DFT results

Within r2SCAN, In5AlAs2Sb4 (P3m1) (-1% biaxial strain in the (0001) plane) is found to have a volume of 31.5 Å³/atom.
Within optPBE-vdW, RuSc4 (I4/m) is found to have a volume of 21.5 Å³/atom.
AuV (Pmma) was studied in HSE06, where its volume equals 15.0 Å³/atom.
PtSnS2Se2 (C2/m) was studied in vdW-DF3-opt2, where its volume equals 23.0 Å³/atom.
Within r2SCAN, zinc-blende beryllium sulfide (-3% (001) biaxial strain) is found to have a volume of 13.9 Å³/atom.
Within HSE06, rock-salt indium phosphide is found to have a volume of 20.5 Å³/atom. In the lab, InP (F-43m) shows a volume of 25.41 Å³/atom (diffraction).
Ti2Ni2BaO7 (I4/mmm) was studied in r²SCAN+rVV10 (remark: not the ground state), where its volume equals 11.0 Å³/atom.
Within r2SCAN, WYO4 (Cmmm) (-1% (001) biaxial strain) is found to have a volume of 12.8 Å³/atom.
Within PBEsol, TiZr2GeO8 (Pmmm) is found to have a volume of 11.4 Å³/atom.
Within PET-OMat-S (machine-learned potential), In3Cu3Pd2 (P-62m) (remark: doubtful: it relaxed to a cell whose proportions differ from the given one's by over 8%) is found to have a volume of 17.3 Å³/atom.
Within vdW-DF-C09, ScYO4 (Cm) (P = 9 GPa) is found to have a volume of 11.1 Å³/atom.
Ag4PtCu (C2/m) was studied in r²SCAN+SOC, where its volume equals 16.0 Å³/atom.
ZrSc2Zn (P4/mmm) was studied in SOGGA, where its volume equals 20.3 Å³/atom.
Within PBEsol, Ga2In3P2Sb3 (C2) (-1.6% (010) biaxial strain) is found to have a volume of 27.7 Å³/atom.
Within vdW-DF3-opt2, In2Au2Y (I4/mmm) is found to have a volume of 22.6 Å³/atom.
titanium monotelluride (TiTe) (I4_1md) was studied in PBEsol, where its volume equals 20.5 Å³/atom. As measured, TiTe (P63/mmc) has a volume of 20.34 Å³/atom (diffraction).
PtAl (P4/mmm) was studied in PBEsol, where its volume equals 14.3 Å³/atom.
D03 Fe3Ge (+1.2% uniaxial strain parallel to [111]) was studied in PBEsol, where its volume equals 11.2 Å³/atom. In the lab, unstrained Fe3Ge (P63/mmc) shows a volume of 12.21 Å³/atom (diffraction).
Pb3GaIn2Zn2Sr2 (C2) was studied in HSE06, where its volume equals 27.9 Å³/atom.
MnP-type nickel monosilicide (-3% uniaxial strain parallel to [001]) was studied in LDA, where its volume equals 11.3 Å³/atom. In the lab, unstrained NiSi (Pnma) shows a volume of 12.10 Å³/atom (diffraction).
Cu3Pd2 (C2/m) was studied in AM05, where its volume equals 12.6 Å³/atom.
Within PET-MAD-S 1.6 (machine-learned potential), GaAlPSb (Pmm2) (+1% biaxial strain in the (010) plane) is found to have a volume of 24.8 Å³/atom.
Within rVV10, Al2Mg2S2Se3 (P-3m1) is found to have a volume of 22.7 Å³/atom.
SiC3O8 (C2) was studied in r2SCAN, where its volume equals 9.9 Å³/atom.